Simulation summary

Task: estimate the Stillinger-Weber (force field) result for 6H-zinc monosulfide (P = 3 GPa).
Answer: volume 19.2 Å³/atom
In the lab, ZnS (8-layer polytype, P63mc) at ambient pressure shows a volume of 19.71 Å³/atom (diffraction).

Task: estimate the r2SCAN result for HfZrMoNi [P4mm].
Answer: volume 17.2 Å³/atom